{"compound": "AgInP2SeS5", "space_group": "P1", "method": "PET-MAD-S 1.6+D3(BJ) (machine-learned potential)", "remark": "without LO-TO splitting", "highest optical phonon frequency at Γ [cm^-1]": 539}
{"compound": "CdSnZn2Te4", "space_group": "I-4", "method": "AM05", "mean atomic volume [Å3/atom]": 34.3}
{"compound": "trigonal ordered Ga0.5Al0.5N", "space_group": "P3m1, no. 156", "system": "ordered P3m1 structure with 38% unlike-atom pairs", "method": "r²SCAN", "mean atomic volume [Å3/atom]": 10.9}
{"compound": "monoclinic ordered MnAl1.5Ga1.5", "space_group": "P2/m, no. 10", "method": "LDA", "remark": "doubtful: it includes the strain energy of another functional's geometry", "relative energy vs. C222 ordering [meV atom⁻¹]": 5.032}
{"compound": "stillwellite-type lead borophosphate", "method": "PBEsol", "energy at which optical absorption first reaches 10 per micrometre [eV]": 4.869, "reflectance at 589 nm [%]": 11.19, "n(589 nm)": 2.005, "absorption index k at 589 nm": 0.000, "n(193 nm)": 2.591, "absorption index k at 193 nm": 0.926}
{"compound": "tetragonal sodium orthotantalate", "space_group": "I-42m, no. 121", "method": "HSE06", "heat of formation [eV per atom]": -2.33}
{"compound": "rhombohedral silver fluoride Ag2F3", "space_group": "R-3c, no. 167", "system": "input structure in space group R-3", "method": "PBEsol", "mean density of states in a window of roughly ±0.2 eV centred on EF [states/eV per atom]": 0.467, "relative energy vs. the R-3c polymorph [meV atom⁻¹]": 0.00}
{"compound": "orthorhombic ordered PbGe0.4Sn0.6", "space_group": "Imm2, no. 44", "method": "PBEsol", "mean atomic volume [Å3/atom]": 35.4}
{"compound": "Co3CuAl4", "space_group": "P2/m", "method": "PBEsol+DMFT", "largest persistent d-electron local moment in the paramagnet [Bohr magnetons]": 0.220, "maximum instantaneous local moment of a d shell [Bohr magnetons]": 1.355, "ratio of the quasiparticle effective mass to the band mass": 1.401}
{"compound": "rhombohedral Ir2Pt3 intermetallic", "space_group": "R-3m, no. 166", "method": "PBEsol", "heat of formation [eV per atom]": 0.01}
{"compound": "rhombohedral lutetium scandium oxide LuSc3O6", "space_group": "R-3, no. 148", "method": "PBEsol", "average electron effective mass [m_0]": 1.33}
{"compound": "Al6Si5", "space_group": "R-3c", "system": "at 20 GPa", "method": "vdW-DF3-opt2", "remark": "doubtful: the gap is so narrow that the bands may be inverted", "average electron effective mass [m_0]": 0.21}
{"compound": "monoclinic Ni6Ga2Al intermetallic", "space_group": "C2/m, no. 12", "method": "HSE06", "theoretical electronic band gap [eV]": 0.00}
{"compound": "cubic CaZn intermetallic", "space_group": "Pm-3m, no. 221", "method": "vdW-DF-cx", "bulk modulus B0 [GPa]": 50}
{"compound": "orthorhombic scandium lithium silver telluride Sc2LiAgTe4", "space_group": "Ima2, no. 46", "method": "PBEsol", "heat of formation [eV per atom]": -0.95}
{"compound": "tetragonal strontium orthostannate", "space_group": "P42/ncm, no. 138", "system": "+1.2% biaxial strain parallel to (001)", "method": "r²SCAN", "theoretical electronic band gap [eV]": 3.46, "measured": "unstrained Sr2SnO4 (Cmce): optical gap 4.6 eV (roughly, at an unstated temperature, by optical absorption)"}